Computed values

* monoclinic Cs2CdSnTe4 (C2/c): r2SCAN+rVV10 shear modulus 6 GPa, Young's modulus of elasticity 15 GPa
* hexagonal RuPt2 (P63/mmc): r²SCAN average volume per atom 15 A^3/atom
* tetragonal AgInSnSe4 (121) surface (I-4): r2SCAN+rVV10 (remark: may be polar) surface energy 0.6 J/m²
* trigonal Li2Ag4Te3 (P-3m1): r2SCAN+D4 calculated band gap 0.3 eV
* monoclinic ZrTa5C5 (C2/m): r²SCAN density ρ 13.03 g cm⁻³, energy relative to the most stable decomposition products 41 meV atom⁻¹, energy of cohesion 8.34 eV per atom, total DOS at the Fermi energy 0.29 per eV per atom
* orthorhombic MgRhIrS4 (Imma): r²SCAN net magnetization 0.0 μB/atom
* MoSi2-type Hf2Cu: r2SCAN+rVV10 average volume per atom 18 A^3/atom [measured: volume 18.64 Å³/atom (diffraction)]
* cubic Ta2O3F3 (Pm-3m): r²SCAN (remark: the magnetic order is undecided) net magnetization 0.0 μB/atom
* tetragonal Ba2SrOs3Ir3B6 (I-4m2), gap: HSE06: r2SCAN, with independent particles absorber thickness for OD = 3 at λ = 193 nm 58 nm, refractive index n of the film at 193 nm 1.93, thin-film extinction coefficient (k) at λ = 193 nm 1.82
* hexagonal Mo2Ga2C (P63/mmc): r2SCAN with the coupling to phonons linear specific heat coefficient γel (r2SCAN, incl. any SOC correction) 5.32 mJ/(mol K²)
* monoclinic Si2(CN2)N2 (P21): r2SCAN+rVV10 average volume per atom 13 A^3/atom
* pyrochlore gadolinium titanate: r2SCAN+U formation energy per atom -3.6 eV per atom [measured: formation enthalpy -3.602 eV/atom (high-temperature oxide melt solution calorimetry)]
* rhombohedral LaBiO3 (R-3): HSE06 calculated band gap 4.4 eV
* orthorhombic In2AlS4 (Imma): r2SCAN+rVV10 density ρ 4.27 g cm⁻³, energy relative to the most stable decomposition products 100 meV atom⁻¹, energy of cohesion 3.88 eV per atom, total DOS at the Fermi energy 0.22 per eV per atom
* ScInMoO6 (Pbcn): r²SCAN net magnetization 0.0 μB/atom
* monoclinic Al2Si2O7 (C2/m): HSE06 average volume per atom 10 A^3/atom
* monoclinic HfTaO3N (100) surface (P21): r²SCAN surface energy 1.6 J/m²
* rhombohedral WSb6O12 (R-3): r²SCAN bulk modulus B0 22 GPa
* cubic Cu5Sn (F-43m): r2SCAN, at 300 K with vibrations phonon-corrected volume V at 300 K from the r2SCAN meta-GGA 13.67 A^3/atom
* BeAlSiO3N (P21/m): r²SCAN bulk modulus B0 191 GPa
* gamma-lithium tetrathiophosphate, gap: G0W0, wavelength: 193, period: 100, width: 30, height: 150: r2SCAN+rVV10 with the gap of G0W0 from r2SCAN, with independent particles refractive index n of the film at 193 nm 2.83, thin-film extinction coefficient (k) at λ = 193 nm 0.38
* trigonal TlSb2O6 (P-31m): r2SCAN+rVV10 density ρ 7.21 g cm⁻³, energy relative to the most stable decomposition products 38 meV atom⁻¹, energy of cohesion 4.18 eV per atom, total DOS at the Fermi energy 0.27 per eV per atom
* NiGa12O19 (R-3): r²SCAN density ρ 5.97 g cm⁻³, energy relative to the most stable decomposition products 17 meV atom⁻¹, energy of cohesion 4.92 eV per atom
* hexagonal Ca4Ta3NbN8 (P63/mmc): r²SCAN density ρ 7.86 g cm⁻³, energy relative to the most stable decomposition products 82 meV atom⁻¹, energy of cohesion 6.17 eV per atom, total DOS at the Fermi energy 0.29 per eV per atom